DFT results

With HSEsol, we obtain for a free-standing 2D crystal of MgSn3O4 (C2/m) (1L nanosheet) an ionization potential of 5.6 eV.
With r²SCAN, we obtain for Ge(Sb) (site 1 of 3) in In2Ga3AlSb6 (P-4m2) (sublattice concentration 1/12) a substitution energy of 0.9 eV.
With r²SCAN+rVV10, we obtain for N substituting for O (3-fold site) in ZnMn2SnO6 (R3) (1 in 24) a net spin moment of the cell of 31 μB and a largest spin moment on one atom of 4.037 μB.
Calculations on V(N)^0 (site 4 of 6) in ScAl2N3 (P3m1) (pure-element reservoirs, 48-atom supercell) with r²SCAN yield a defect formation energy of 5.4 eV.
Calculations on TaPtAl (F-43m) with WC (remark: doubtful: it includes the strain energy of another functional's geometry) yield an energy of formation of -0.6 eV per atom.
Calculations on a neutral Si-on-Au antisite (8-fold site) in CaAu6Si2 (P4/mmm) (36-atom cell) with r²SCAN yield a mean outward shift of the defect site's first shell of neighbours of -0.066 Å and a largest shift of a host atom of 0.226 Å.
With GGA-PBEsol, we obtain for ordered Hf0.5Ti1.5P (I4mm) a volume of 15 Å³ per atom.
Calculations on Pd(Au) (site 2 of 2) in ScRhAu2 (I-4m2) (sublattice concentration 1/16) with r²SCAN+SOC yield a density of states within about 0.4 eV of the Fermi level of 0.481 states/eV per atom.
Calculations on Sr3MgIn2 (P4/mmm) with GGA-PBEsol yield a volume of 33 Å³ per atom.
Calculations on Au(Rh) in Cr2Rh (Fd-3m) (sublattice concentration 1/8) with GGA-PBEsol yield a density of states within about 0.4 eV of the Fermi level of 0.926 states/eV per atom.
With LDA, we obtain for the (100) Ca3Ag2F8 surface (P2/m) (6.7 Å slab) an ionization potential of 6.2 eV.
Calculations on the (0001) TiTa6Nb2 surface (P-3m1) (17.0 Å slab) with rev-vdW-DF2 yield a work function of 4.1 eV.
Calculations on Sr(Y)^0 (site 3 of 3) in SrY3In4 (P4/mmm) (simulation box of 32 atoms) with GGA-PBEsol yield a density of states within about 0.4 eV of the Fermi level of 0.606 states/eV per atom.
With SevenNet-0 (machine-learned potential), we obtain for Co8Si (I4/mmm) a lowest optical phonon at the zone centre (negative if imaginary) of 133.4 cm⁻¹.
With HSE, we obtain for ordered Ta0.5Nb0.5Ni (Imma) a longitudinal speed of sound in a polycrystal of 5.440 km/s, a transverse speed of sound in a polycrystal of 2.776 km/s and an elastic Debye temperature of 381.8 K.
With PET-MAD-S 1.6 (machine-learned potential), we obtain for KSn2Se2S2 (P1) a bulk modulus of 18 GPa.
Calculations on a (110)-oriented slab of Cs2Ga2As2O (ca. 8 Å thick, in the ordered crystal's own setting, outermost Cs sites occupied by Tl) with TASK yield an electron affinity of 2.3 eV.
Calculations on a free-standing 2D crystal of ZrS2 (R-3m) (N = 4 layers) with rVV10 yield a hole mass (harmonic mean over directions) of 1.538 m_e.
Calculations on a substitutional K impurity at the Rb site in RbMo3S3 (P6_3/m, hexagonal) (1 out of 4) with WC (remark: doubtful: it includes the strain energy of another functional's geometry) yield a substitution energy of 0.1 eV.
Calculations on Au2Ag3Zn6 (C2/m) with HSE (remark: doubtful: it includes the strain energy of another functional's geometry) yield an energy of formation of 0.0 eV per atom.
With r²SCAN, we obtain for Cs2TcF6 (P-3m1) a lattice constant a of 6.244 Å, a lattice constant c of 4.981 Å, a density of 4.716 g/cm³, a mean distance to the nearest neighbour of 2.209 Å and a shortest distance between two atoms of 1.944 Å. As measured, it has a = 6.24, c = 4.98 Å (single crystal, 200 K, single-crystal X-ray diffraction).
Calculations on the (100) Hf3CSb surface (Cmcm) (5.2 Å slab) with rev-vdW-DF2 yield a work function of 3.8 eV.
With r²SCAN, we obtain for Pt(i)^0 in Sc2Pt4ZnSi3 (P-4m2) (pure-element reservoirs, 30-atom supercell) a defect formation energy of 0.3 eV.
Calculations on the (001) Co4InS8 surface (F-43m) (4.8 Å slab) with rMS-RPBEl yield a density of states within about 0.2 eV of the Fermi level of 0.234 states/eV per atom, a spin polarisation near the Fermi level of -84.37 % and a largest spin moment on one atom of 0.701 μB.